Simulation summary

[r²SCAN+D4] 2H-MoSe2 (P63/mmc), temperature: 300: phonon thermal conductivity κph in the direction where it is highest, from the Boltzmann equation with r2SCAN at room temperature = 51.16 W/m·K, isotope-pure κph at room temperature, averaged over directions (BTE, r2SCAN) = 37.60 W/m·K, fractional four-phonon contribution to the inverse lifetime of heat-carrying phonons at room temperature from Boltzmann transport theory at the r2SCAN level = 4.2 %, κ-weighted median phonon MFP (r2SCAN, BTE, 300 K) = 143.9 nm, lattice contribution to the thermal conductivity along a at room temperature (Boltzmann transport, r2SCAN functional) = 51.16 W/m·K, lattice thermal conductivity along the b axis at room temperature (BTE, r2SCAN) = 51.16 W/m·K [expt.: thermal conductivity = 35 W/(m K) (in the basal plane, 295 K, time-domain thermoreflectance)]
[r2SCAN] rhombohedral Ag₅Zn₃Al₃ (R3m, no. 160): shear modulus μ = 44 GPa, Young modulus = 116 GPa